{"compound": "orthorhombic Mn₃Fe₉Co₄", "space_group": "Pmmm, No. 47", "system": "[001] axis strained by +1.5%, remaining dimensions unchanged", "method": "MEAM (force field)", "elastic strain energy [meV per atom]": 1.884, "uniaxial stress σ (positive in tension) [GPa]": 3.370}
{"compound": "tetragonal mercury thiogallate (HgGa₂S₄)", "space_group": "P4̄2m, No. 111", "method": "HSEsol", "calculated band gap [eV]": 2.06, "measured": "HgGa2S4 (I-4): band gap 2.84 eV (single crystal, photoelectric measurements)"}
{"compound": "rhombohedral NaYbS₂", "space_group": "R3̄m, No. 166", "system": "+2% uniaxial deformation along [0001]", "method": "PBEsol", "remark": "doubtful: two programs disagree under PBEsol; 4f levels left out", "calculated band gap [eV]": 2.15, "measured": "unstrained NaYbS2 (R-3m): optical gap 2.7 eV (roughly, at an unstated temperature, by optical absorption)"}
{"compound": "InBAsSb", "space_group": "Pmm2", "method": "PBE", "calculated band gap [eV]": 0.00}
{"compound": "orthorhombic tin monoxide (SnO)", "space_group": "Pmn2₁, No. 31", "method": "PET-OMat-S+D3(BJ) (machine-learned potential)", "volume [Å³/atom]": 18.0, "measured": "SnO (P4/nmm): volume 17.46 Å³/atom (diffraction)"}
{"compound": "trigonal ReW₂O₉", "space_group": "P3̄m1, No. 164", "system": "-1% uniaxial deformation along [112̄0]", "method": "SCAN", "near-Fermi-level density of states (DOS, window half-width ≈ 0.4 eV) [states/eV per atom]": 0.140, "elastic strain energy [meV per atom]": 1.113, "uniaxial stress σ (positive in tension) [GPa]": -2.470}
{"compound": "triclinic Sb₄SeTe₅", "space_group": "P1, No. 1", "system": "under biaxial strain of +0.5% in the (010) plane", "method": "HSE06", "calculated min. direct gap [eV]": 0.386}
{"compound": "orthorhombic CoPtB", "space_group": "Ima2, No. 46", "method": "BLYP", "calculated band gap [eV]": 0.00}